Simulation summary

the monoclinic GaInO3(100) surface (C2/m) (12.7 Å thick film) was studied in GLLB-SC, where its theoretical direct gap E_g,dir equals 4.002 eV. In experiments on bulk GaInO3 (β-Ga2O3 type, C2/m), the band gap is 3.3 eV (approximate). Within LDA (VWN), the (110) surface of rock-salt RbH (Fm-3m) (10.5 Å film) is found to have a theoretical direct gap E_g,dir of 2.131 eV. As measured, bulk RbH (Fm-3m) has a band gap of 4.91 eV (powder, optical transmission). Ga2Te3 (Cc) was studied in HSE06@PBE, where its theoretical direct gap E_g,dir equals 1.201 eV. Within HSE06@PBE, a (110)-cut slab of BP (thickness ~10 Å, As replacing the outermost P atoms) is found to have a theoretical direct gap E_g,dir of 2.452 eV. Within HSE06, the CaSiSr(001) surface (Pnma) (9.1 Å thick film) is found to have a theoretical direct gap E_g,dir of 0.590 eV. the wurtzite InN(11-20) surface (10.7 Å thick film) was studied in r²SCAN0, where its theoretical direct gap E_g,dir equals 1.915 eV. In the lab, bulk InN (P63mc) shows a band gap of 0.7 eV (approximate). ε-InSe was studied in PBE0@PBE, where its theoretical direct gap E_g,dir equals 1.557 eV. In the lab, it shows a band gap of 1.31 eV (4 K, near-band-edge photoluminescence peak). Within PBE, the ordered Sr0.5Ca0.5Br2(11-20) surface (R-3m) (10.4 Å thick film) is found to have a theoretical direct gap E_g,dir of 3.727 eV. the Pb4Se5Sn(100) surface (I4/mmm) (8.8 Å thick film) was studied in PBE, where its theoretical direct gap E_g,dir equals 0.933 eV. Within PBE0@PBE, a 2D sheet of PtSe8Sn3 (C2/m) (2 monolayers) is found to have a theoretical direct gap E_g,dir of 2.154 eV. the ordered Zr0.5Ti0.5O2(010) surface (P2_1/m) (5.8 Å thick film) was studied in HSEsol, where its theoretical direct gap E_g,dir equals 5.671 eV. In experiments on bulk Zr0.5Ti0.5O2 (alloy, Pbcn), the band gap is 3.65 eV (diffuse reflectance at room temperature). Within PBE, TlGaAlP3 (Imm2) is found to have a theoretical direct gap E_g,dir of 0.691 eV. Within HSE06@PBE, ε-Bi2O3 (Pccn) is found to have a theoretical direct gap E_g,dir of 3.312 eV. Experimentally, Bi2O3 (β, tetragonal, P-421c) has a band gap of 2.58 eV. Within HSE06, the AlGa2N3(11-20) surface (P3m1) (9.5 Å thick film) is found to have a theoretical direct gap E_g,dir of 3.026 eV. Experiment gives AlGa2N3 (alloy, P63mc) a band gap of 4.09 eV (film, photoluminescence peak). the ordered Ge0.4Si0.6(100) surface (C2/m) (H-terminated 9.8 Å slab) was studied in HSE06, where its theoretical direct gap E_g,dir equals 1.650 eV. tetragonal zircon BiO4V was studied in HSE06, where its theoretical direct gap E_g,dir equals 3.678 eV.